{"compound": "In4P2AsSb", "space_group": "#25", "system": "+1.5% [010] uniaxial strain", "method": "PBE+D4", "calculated band gap [eV]": 0.00}
{"compound": "HfNbC2", "space_group": "#69", "method": "RPBE", "calculated band gap [eV]": 0.00}
{"compound": "Ga4TeSe3", "space_group": "#156", "system": "+0.5% (0001) biaxial strain", "method": "GW (G₀W₀@PBE)", "calculated band gap [eV]": 1.04}
{"compound": "La2AgCuSi2", "space_group": "#187", "system": "-0.8% [0001] uniaxial strain", "method": "PBEsol", "calculated band gap [eV]": 0.00}
{"compound": "Ba3SrO2I4", "space_group": "#8", "system": "-3.6% [010] uniaxial strain", "method": "GLLB-SC", "calculated band gap [eV]": 6.10}
{"compound": "TiNbSi4", "space_group": "F222", "system": "+1.6% uniaxial strain along [100]", "method": "r2SCAN", "calculated band gap [eV]": 0.00}
{"compound": "wurtzite AlSb", "space_group": "P63mc", "system": "-0.75% uniaxial strain along [0001]", "method": "GW (G₀W₀@PBE)", "calculated band gap [eV]": 1.47, "experiment": "unstrained AlSb (cubic, F-43m): band gap = 1.62 eV (298 K)"}
{"compound": "CaBe2As2", "space_group": "P-3m1", "system": "-2% uniaxial strain along [0001]", "method": "HSE06@PBE", "calculated band gap [eV]": 1.33}
{"compound": "Ga3AlP3As", "space_group": "#156", "method": "GW (G₀W₀@PBE)", "calculated band gap [eV]": 1.70}
{"compound": "Ta3C2Si", "space_group": "#194", "system": "-0.5% (0001) biaxial strain", "method": "r²SCAN+SOC", "calculated band gap [eV]": 0.00}
{"compound": "B2Nb2SO7", "space_group": "#8", "system": "-2% (010) biaxial strain", "method": "PBE0@PBE", "calculated band gap [eV]": 3.18}
{"compound": "Au4AgIn2Sn", "space_group": "Pmm2", "system": "-2.25% uniaxial strain along [100]", "method": "PBEsol", "calculated band gap [eV]": 0.00}
{"compound": "breithauptite (nickel antimonide)", "method": "WC", "calculated band gap [eV]": 0.00}
{"compound": "GeSi4C5", "space_group": "#119", "method": "HSE06", "calculated band gap [eV]": 2.29}
{"compound": "anatase-type zirconium dioxide", "space_group": "#141", "system": "uniaxial [001] strain of +3%, laterally clamped", "method": "HSE06@PBE", "calculated band gap [eV]": 5.94, "experiment": "unstrained ZrO2 (phase not stated): band gap = 5.8 eV (indirect)"}
{"compound": "cubic silver(I) oxide", "method": "HSEsol", "calculated band gap [eV]": 1.19, "experiment": "band gap = 1.2 eV"}
{"compound": "ZrTi3NbN5", "space_group": "#107", "system": "+3% (001) biaxial strain", "method": "LDA (VWN)", "calculated band gap [eV]": 0.00}
{"compound": "Li2SbNbO6", "space_group": "#148", "system": "uniaxial [0001] strain of +1.5%, laterally clamped", "method": "PBE", "calculated band gap [eV]": 2.15}
{"compound": "ScGa4Al3N8", "space_group": "Pm", "method": "HSEsol", "calculated band gap [eV]": 3.96}
{"compound": "Sn2GeTe3", "space_group": "P-3m1", "system": "+1.8% shear strain between [1-100] and [11-20]", "method": "PBE", "remark": "doubtful: the gap is so narrow that the bands may be crossed or inverted", "calculated band gap [eV]": 0.09}
{"compound": "wurtzite aluminum arsenide", "method": "GW (G₀W₀@PBE)", "calculated band gap [eV]": 2.31, "experiment": "AlAs (F-43m): band gap = 2.23 eV (4 K)"}
{"compound": "aluminium phosphide", "space_group": "#216", "system": "cell parameters taken from AlAs", "method": "GW (G₀W₀@PBEsol)", "calculated band gap [eV]": 2.46, "experiment": "unstrained AlP (sphalerite, F-43m): band gap = 2.5 eV (298 K)"}
{"compound": "NaGe2N3", "space_group": "#36", "system": "-0.75% [010] uniaxial strain", "method": "r²SCAN+D3(BJ)-ATM", "calculated band gap [eV]": 3.18}
{"compound": "Sc2In2GaN5", "space_group": "#160", "system": "+1.5% (0001) biaxial strain, out-of-plane dimension fixed", "method": "LDA", "calculated band gap [eV]": 1.64}